First-principles data

Pb2Bi2S5(100) in Pnma | r2SCAN+rVV10 | E_vac − E_VBM 5.6 eV
Zn2InPN4 in Pmn21 | hybrid DFT (HSE06) | calculated minimum direct band gap 2.83 eV
Zr2AlC MAX phase, Li at infinite dilution | DFT (LDA) | enthalpy of solution of Li substituting for Al at the solubility limit 1.04 eV | volume change per Li atom substituting for Al 2.6 Å³
SrGeO3 in P-1 | hybrid DFT (HSE06) | calculated band gap 5.3 eV [experimental value: SrGeO3 (cubic perovskite, Pm-3m): band gap = 2.7 eV]
pyrochlore Y2Mn2O7 | r2SCAN+U+rVV10 | ρ 5.49 g/cc | E_compound − E_competing phases -58 meV per atom
Nb4GaGeC2 in P-6m2, (0001) surface | DFT (r2SCAN) | surface energy γ 2.0 J/m2
Sr2CdTeO6 in P21/c | r2SCAN+rVV10 | formation energy -2.2 eV per atom
PbHf15O32 in Im-3m | DFT (r2SCAN) | V/N 11 Å3/atom
Ti16Sn8O47Se in Cm, gap: own, wavelength: 589, thickness: 500 | r2SCAN with independent particles and r2SCANh's gap, at long wavelengths | zero-frequency IPA refractive index n(0) 2.36 | static birefringence Δn (IPA) 0.162
Ag2HgGeSe3S in Cm, (010) surface, sites: 1 | the study of adsorption in the RPA (on RPBE's orbitals and r2SCAN+rVV10's structures) | adsorption energy of CO in the random phase approximation -0.12 eV
Al2GeO5 in Pnnm | HSE06 (on a learned potential's structures, which DFT didn't relax again where its forces were small, with any size correction from that potential's own relaxations, and in HSE06's lattice) | lowest barrier to long-range interstitial H migration with the HSE06 hybrid functional 1.255 eV
Mg2ZnTe3 in Cc, S_i defect | r2SCAN+rVV10 | single-atom sulfur binding energy in the host -0.46 eV | lattice volume expansion due to a single sulfur interstitial 16.5 Å³ | M_tot(host cell + one S atom) − M_tot(host cell) 0.00 μB